* barium calcium fluoride BaCaF₂ (#166): SOGGA V/N 25.4 Å³/atom
* RuPd (P-3m1): r2SCAN V/N 14.2 Å³/atom
* InAl₂NSb₂ (#8): PBEsol V/N 22.2 Å³/atom
* niobium tin sulfide NbSnS₄ (#12): HSE06+D3(BJ) V/N 20.4 Å³/atom
* intermetallic La₅YAu₄Ag₂ (#107): HSE06 V/N 26.8 Å³/atom
* magnesium cadmium oxide MgCd₃O₄ (#215): LAK V/N 15.7 Å³/atom
* CaCuAgIn (F-43m): PBEsol V/N 19.4 Å³/atom
* molybdenum bromide MoBr₆ (#162): PET-MAD-S 1.6+D3(BJ) (machine-learned potential) V/N 28.7 Å³/atom
* YLaPdCu (F-43m): SevenNet-0 (machine-learned potential) V/N 23.1 Å³/atom
* intermetallic Pd₂CuAl (#65): PET-OMat-S (machine-learned potential) V/N 14.0 Å³/atom
* lead cadmium telluride PbCd₅Te₆ (#146): r2SCAN V/N 37.1 Å³/atom
* Ge7C (Pm): LDA V/N 18.9 Å³/atom
* Si₂GeAl (#8): LDA V/N 16.5 Å³/atom
* InB₂NSb₂ (#8): PBEsol V/N 18.0 Å³/atom
* CO₂ (#5), (001) biaxial strain, ε = -2%: PBEsol V/N 8.9 Å³/atom [expt.: unstrained CO2 (Pa-3): volume = 14.82 Å³/atom (150 K, diffraction)]
* calcium indium gallium oxide Ca₆InGaO₂ (#225), P = 2 GPa: PBEsol+D3(BJ) V/N 20.4 Å³/atom
* BiSbAlS₄Br (#8), (001) biaxial strain, ε = -2.4%: HSE06+D3(BJ) V/N 21.7 Å³/atom
* SrCa₅P₃At₃ (#8), P = 6 GPa: PET-MAD-S 1.6+D3(BJ) (machine-learned potential) V/N 27.3 Å³/atom
* lanthanum yttrium tantalum oxide La₃Y₂Ta₂O₁₂ (#8): r2SCAN V/N 14.7 Å³/atom
* BaSr2Mg (Fm-3m): SCAN V/N 44.6 Å³/atom
* niobium nitride Nb₃N₅ (#63): r2SCAN+SOC V/N 12.8 Å³/atom
* intermetallic Sc₂Pt₂Zn (#12): HSE06 V/N 18.1 Å³/atom
* cesium tin fluoride CsSn₂F₅ (#139): r2SCAN V/N 18.8 Å³/atom
* LiScTe2 (P-3m1): r2SCAN V/N 26.0 Å³/atom
* magnesium mercury zinc sulfide MgHgZnS₃ (#8): PET-OMAD-S (machine-learned potential) V/N 22.2 Å³/atom
* MnHfSb2 (P-3m1): SevenNet-0 (machine-learned potential) V/N 22.8 Å³/atom
* calcium vanadium oxide Ca₃V₂O₈ (#12): r2SCAN V/N 12.9 Å³/atom
* Au2InSi3 (P-4m2): HSE06 V/N 19.5 Å³/atom
* mercury selenide HgSe (#62), (100) biaxial strain, ε = -0.75%: LDA V/N 24.8 Å³/atom [expt.: unstrained HgSe (F-43m): volume = 28.07 Å³/atom (diffraction)]
* CsTl2BiF6 (R3): r2SCAN+rVV10 V/N 21.2 Å³/atom
* CdGePBi (#24): r2SCAN V/N 27.9 Å³/atom
* intermetallic MnFe₂ (#63): HSE06 V/N 9.7 Å³/atom